Calculated properties

PdIrCo4Pt2 (P2/c), 2 + 2 superlattice by PBEsol => net magnetic moment μ 1.06 μB/atom
MnRuO₃ (manganese ruthenium oxide) (R3c, rhombohedral) by r2SCAN (remark: doubtful) => net magnetic moment μ 0.60 μB/atom
In₂MnAlO₆ (indium manganese aluminum oxide) (P3̄m1, trigonal), 2 + 2 superlattice by PBEsol => net magnetic moment μ 0.37 μB/atom
CoBr₂ (cobalt bromide), 2D slab by rev-vdW-DF2 => net magnetic moment μ 1.00 μB/atom
intermetallic FePdPt₂ (P4/mmm, tetragonal) by LDA => net magnetic moment μ 1.04 μB/atom
Bi₂FeRuO₆ (bismuth iron ruthenium oxide) (R3, rhombohedral), 1 + 1 superlattice by PBE+U => net magnetic moment μ 0.60 μB/atom
VSnSe₄ (vanadium tin selenide) (P2/m, monoclinic) by LDA => net magnetic moment μ 0.06 μB/atom
intermetallic Fe₂CuNi (P4/mmm, tetragonal) by PBE => net magnetic moment μ 1.49 μB/atom
ordered VS₀.₅Se₀.₅Te (P3m1, trigonal) by HSE06 => net magnetic moment μ 0.33 μB/atom
L10 NiPd (P4/mmm), 1 + 1 superlattice by PBE+SOC => net magnetic moment μ 0.53 μB/atom
ordered MnNiSe₀.₅S₀.₅Te (P3m1, trigonal), 1 + 1 superlattice by PBE (remark: doubtful) => net magnetic moment μ 0.79 μB/atom
MnNi3Zn4 (P4/mmm) by PBE => net magnetic moment μ 0.37 μB/atom
MnCoAs (manganese cobalt arsenide) (F4̄3m, cubic) by PBE => net magnetic moment μ 1.00 μB/atom
intermetallic Fe₂CoNi₂ (Cm, monoclinic) by LDA => net magnetic moment μ 1.61 μB/atom
intermetallic CoPtPdNi (Pmmm, orthorhombic) by r²SCAN+rVV10 => net magnetic moment μ 0.97 μB/atom
intermetallic TiWCo₄ (F4̄3m, cubic) by r2SCAN => net magnetic moment μ 1.10 μB/atom
intermetallic CoPdPtNi₂ (Pc, monoclinic), 2 + 2 superlattice by PBE => net magnetic moment μ 0.74 μB/atom
Mn2FeCoPt2Ni2 (P4mm), 1 + 1 superlattice by r²SCAN+rVV10 => net magnetic moment μ 1.82 μB/atom
NiSO, 2D slab, two layers, turned 180°, O over S by rev-vdW-DF2 => net magnetic moment μ 0.26 μB/atom
TiGaAl₂Sb₄ (titanium gallium aluminum antimonide) (P4̄m2, tetragonal) by PBE => net magnetic moment μ 0.12 μB/atom
intermetallic RuFe₂ (Fmmm, orthorhombic) by PW91 => net magnetic moment μ 1.86 μB/atom
Ce2TeI2, sheet, two layers, parallel, I over Te by PBEsol => net magnetic moment μ 0.46 μB/atom
Li₂VS₂ (lithium vanadium sulfide) (Fmm2, orthorhombic) by SCAN => net magnetic moment μ 0.40 μB/atom
Mn6AgZnCN (P4mm), 1 + 1 superlattice by r2SCAN => net magnetic moment μ 1.96 μB/atom
VSnSe2S2 (P3m1), 2 + 2 superlattice by RPBE => net magnetic moment μ 0.17 μB/atom
MnCdPI (P3m1) by LDA => net magnetic moment μ 0.93 μB/atom
intermetallic MnFeCo₄Ni₂ (P3m1, trigonal), 1 + 1 superlattice by PBEsol => net magnetic moment μ 1.05 μB/atom
VTe₂ (vanadium telluride), 2D slab, two layers, turned 180°, Te over V by WC => net magnetic moment μ 0.31 μB/atom
intermetallic Co₄NiPtCu₂ (P2/m, monoclinic), 1 + 1 superlattice by PBEsol => net magnetic moment μ 0.93 μB/atom
intermetallic FeCoPtNi (Pmmm, orthorhombic) by PBE => net magnetic moment μ 1.41 μB/atom; vs experiment: Fe0.25Co0.25Ni0.25Pt0.25 (alloy, Fm-3m): saturation moment per atom 1.464 μB (magnetization isotherm at 50 K)
intermetallic FeCoPd (P3m1, trigonal) by PBE => net magnetic moment μ 1.57 μB/atom
Bi₂ScFeO₆ (bismuth scandium iron oxide) (R3, rhombohedral), 1 + 1 superlattice by HSE06 => net magnetic moment μ 0.50 μB/atom